With TM, we obtain for Mg₅SSeTe₃ [R3m] (-2.4% uniaxial strain along [1-100]) a calculated E_gap of 1.79 eV.
With PBEsol, we obtain for Cd₅BeS₃Se₃ [P3m1] a me* of 0.11 mₑ.
Calculations on Cu₃AsSe₄ [P4̄3m] with PBEsol yield a density of states within about 0.2 eV of the Fermi energy of 0.416 states/eV per atom.
Calculations on MnNi2Mg3 [P4/mmm] with MACE-MPA-0 (machine-learned potential) (remark: not the ground state) yield a GH of 33.01 GPa, an aggregate Young's modulus Y (VRH) of 85.31 GPa, a C11 of 99.55 GPa, a C12 of 45.09 GPa, a C13 of 62.30 GPa and a C33 of 78.37 GPa.
With r2SCAN, we obtain for BaSrZn2 [R3m] a lattice parameter a of 4.592 Å, a cell parameter along the c axis of 24.41 Å, a crystallographic density Dx of 3.975 g/cm3 and a mean NN distance of 3.004 Å.
Calculations on W₂Mo₂Ni [P1] with HSE06 yield a density of states within about 0.2 eV of the Fermi energy of 0.529 states/eV per atom.
When GeS2 (amorphous) is measured, the optical gap is 3.07 eV (298 K, Tauc gap). With evGW@r2SCAN, we obtain for GeS2 [P41212] a calculated E_gap of 3.75 eV.
With PBEsol, we obtain for Cu₂CaGeTe₄ [Ama2] a crystallographic density Dx of 5.891 g/cm3, a mean NN distance of 2.622 Å, a lattice parameter a of 10.44 Å, a unit cell dimension b of 8.237 Å and a cell parameter along the c axis of 9.842 Å.
With PET-OMat-S (machine-learned potential), we obtain for Zn₂Si₂P₃Sb [C2] a min. optical phonon freq. at Γ (imag. as negative) of 84.67 cm^-1.
In the lab, PbSe (Fm-3m) shows a volume of 28.45 Å³/atom (120 K, diffraction). Calculations on PbSe [P63mc] with rev-vdW-DF2 yield a V/N of 32.0 Å³/atom.
Calculations on Ca₂Ir₄ZnSi₃ [P4̄m2] with r2SCAN+rVV10 yield a calculated E_gap of 0.00 eV.
Calculations on Na₂MoF₆ [P3̄1m] (+1.5% biaxial strain in the (10-10) plane) with MS1 yield a calculated E_gap of 0.92 eV.
With r2SCAN, we obtain for Mg₂SiO₄ [P3̄m1] (-2.4% biaxial strain in the (0001) plane) a me* of 0.42 mₑ.
With PBEsol, we obtain for YSc₂Ge₄ [Immm] a formation enthalpy of -0.77 eV per atom.
Calculations on Ga5Al2Sb7 [I-4m2] with r2SCAN yield a calculated E_gap of 0.73 eV.
With PET-OMAD-S (machine-learned potential), we obtain for Au4Ga3Bi3 [P3m1] a min. optical phonon freq. at Γ (imag. as negative) of 13.87 cm^-1.
Calculations on C₂H₆Cl₅SeTa [Cmc2₁] (at 0.5 GPa) with rVV10 yield a V/N of 16.4 Å³/atom.
Calculations on Mg₂La₂Sb₂C [I4/mmm] with r2SCAN+D3(BJ)-ATM yield a V/N of 24.9 Å³/atom.
Calculations on CrPd₈ [I4/mmm] (spins ferromagnetic) with HSE06 (remark: doubtful: it includes the strain energy of another functional's geometry) yield a formation enthalpy of -0.13 eV per atom.
Calculations on Al₂Ga₂PAs₃ [F4̄3m] with BEEF-vdW yield a V/N of 23.1 Å³/atom.
Calculations on Au₄Ge [I4/m] with PBEsol yield a formation enthalpy of 0.02 eV per atom.
Calculations on Zr3Co4Si4 [Immm] (-2.4% biaxial strain in the (001) plane, other dimensions held) with r2SCAN yield a mean NN distance of 2.399 Å, a shortest Si–X distance (X in the first shell) of 2.283 Å and a maximum first-shell Si–neighbour separation r_max of 2.742 Å.
With LDA, we obtain for MoTiSnS₆ [P3m1] a density of states within about 0.2 eV of the Fermi energy of 0.221 states/eV per atom.
Calculations on Pb₄SbBr₅ [C2/m] with r2SCAN yield a hole effective mass (harmonic mean over directions) of 0.244 mₑ.